Computed values

Within DFT (r2SCAN), MgTiAu2 (P63/mmc) (remark: doubtful) is found to have a ρ(300 K) of 121.8 μΩ-cm.
Within hybrid DFT (HSE06), ScAu4 (I4/m) is found to have a volume of 17.7 Å³/atom.
Ba4AsBiO (I4mm, no. 107) was studied in HISS, where its Debye temperature from elastic constants equals 192.8 K.
SnHf3Zn4O12 (P-1, no. 2) was studied in DFT (r2SCAN) (remark: doubtful: the cell and its end members may not have kept one structure), where its ΔE_mix vs. Pnma ZnHfO3 and Pnma ZnSnO3 equals 0.043 meV atom⁻¹.
Within DFT (PBEsol), HfMgN2 (I4_1/amd, no. 141) is found to have a computed smallest direct gap of 0.688 eV.
Fe4As3PTe4 (P1, no. 1) was studied in MACE-MPA-0 (machine-learned potential), where its heat of formation equals -0.24 eV per atom.
Within hybrid DFT (HSE06), Na2AgAsSe4 (I-4) is found to have a heat of formation of -0.57 eV per atom.
Within GFN1-xTB (tight binding), Al2Ga3As4Sb (R3m, no. 160) (remark: without LO-TO splitting) is found to have a highest optical phonon frequency at Γ of 342 cm^-1.
Within DFT (r2SCAN), Zn6S2Te3Se (Cm, no. 8) is found to have a volume of 24.5 Å³/atom.
Within AK13, VAlO4 (Fd-3m, no. 227) (remark: doubtful) is found to have an electron effective mass m* of 3.45 m_0.
GaIn2YO6 (P-6m2, no. 187) was studied in DFT (PBEsol), where its Voigt–Reuss–Hill shear modulus equals 47.55 GPa, its VRH-averaged elastic modulus E equals 129.5 GPa, its elastic stiffness constant C11 equals 228.0 GPa, its elastic stiffness constant C12 equals 162.8 GPa and its elastic stiffness constant C13 equals 101.8 GPa.
AlGeP (Cm, no. 8) was studied in DFT (r2SCAN) (remark: doubtful), where its relative permittivity εr (electronic contribution, averaged over directions) equals 9.817 and its static refractive index n(0) averaged over directions equals 3.133.
BaPbW2O6 (Fm-3m) was studied in AM05 (remark: doubtful: the cell and its end members may not have kept one structure), where its ΔE_mix vs. Pm-3m BaWO3 and Pm-3m PbWO3 equals 1.852 meV atom⁻¹.
trigonal Se (P3121) (+0.75% uniaxial strain along [1-100]) was studied in optB88-vdW (remark: doubtful: it relaxed to a cell whose proportions differ from the given one's by over 8%), where its E_strained − E_unstrained equals 0.071 meV atom⁻¹ and its uniaxial stress (tension positive) equals 0.120 GPa.
CdBaOPo (P6_3mc, no. 186) (+1.5% biaxial strain in the (10-10) plane) was studied in DFT (PBEsol) (remark: without LO-TO splitting), where its highest optical phonon frequency at Γ equals 477 cm^-1.
Hf2S (P6_3/mmc, no. 194) (+2.4% biaxial strain in the (10-10) plane) was studied in DFT (r2SCAN) (remark: doubtful), where its density of states within about 0.2 eV of the Fermi energy equals 0.492 states/eV per atom.
Pt2TaSSe5 (P3m1, no. 156) was studied in TM, where its density of states within about 0.2 eV of the Fermi energy equals 0.257 states/eV per atom.
Within vdW-DF2, KLa2TaS4O2 (P-1) is found to have a volume of 24.3 Å³/atom.
Within SevenNet-0 (machine-learned potential), VLuO4 (Cmcm, no. 63) is found to have a volume of 14.7 Å³/atom. As measured, VLuO4 (I41/amd) has a volume of 12.80 Å³/atom (298 K, diffraction).
Within DFT (PBEsol), CdNa2GeSeS3 (Cm, no. 8) is found to have a volume of 21.5 Å³/atom.
Within r²SCAN+SOC, Mo2Ti3 (R-3m, no. 166) is found to have a density of states within about 0.2 eV of the Fermi energy of 1.179 states/eV per atom.
Within DFT (PBEsol), ScTe2 (P-1) is found to have a computed energy gap of 0.00 eV.
AuAg3Se2 (R32, no. 155) (+1% uniaxial strain along [11-20]) was studied in DFT (r2SCAN), where its cell length a equals 7.355 Å, its lattice parameter c equals 8.509 Å, its ρ_calc equals 8.408 g/cm³, its ⟨dNN⟩ equals 2.641 Å, its distance from gold to the closest atom in its first coordination shell equals 2.475 Å and its maximum distance from Au to its first-shell neighbors equals 2.475 Å. In experiments on unstrained AuAg3Se2 (fischesserite, I4132), the density is 9.1 g/cm³ (X-ray density).
Within revTPSS, Mg7HgO8 (Pmmm) (remark: doubtful) is found to have a harmonic mean of the directional hole effective masses of 0.896 m_0.
Cs2ThPbS4 (P2/m) was studied in MACE-MPA-0+D3(BJ) (machine-learned potential), where its heat of formation equals -1.51 eV per atom.
Within DFT (PBEsol), Ge2Sn (Imm2) is found to have a density of states within about 0.2 eV of the Fermi energy of 0.053 states/eV per atom.
B20 AlPt (P2_13, no. 198) (+3.6% uniaxial strain along [111], other dimensions held) was studied in TPSS, where its density of states within about 0.2 eV of the Fermi energy equals 0.224 states/eV per atom, its E_strained − E_unstrained equals 16.17 meV atom⁻¹ and its uniaxial stress (tension positive) equals 9.381 GPa.
Sn4CdSTe4 (R3m) was studied in PET-OMat-S (machine-learned potential), where its volume equals 30.3 Å³/atom.
Within hybrid DFT (HSE06), TaRuNi4 (F-43m) (remark: doubtful) is found to have a lowest q = 0 optical phonon frequency ν_opt (minus sign if imaginary) of -145.2 cm^-1.
Sr3PCl3 (Pm-3m, no. 221) was studied in DFT (PBEsol), where its elastic stiffness constant C44 equals 16.24 GPa, its Poisson's ratio νH in the Hill approximation equals 0.238, its speed of sound (longitudinal, polycrystalline) equals 4.671 km/s, its transverse elastic wave velocity in the polycrystal equals 2.737 km/s and its Debye temperature from elastic constants equals 290.4 K.
InWO4 (Cmmm, no. 65) was studied in DFT-LDA, where its heat of formation equals -2.15 eV per atom.
IrSbTe (P2_13, no. 198) was studied in DFT (r2SCAN), where its Poisson's ratio νH in the Hill approximation equals 0.228, its speed of sound (longitudinal, polycrystalline) equals 4.804 km/s, its transverse elastic wave velocity in the polycrystal equals 2.850 km/s and its Debye temperature from elastic constants equals 333.7 K.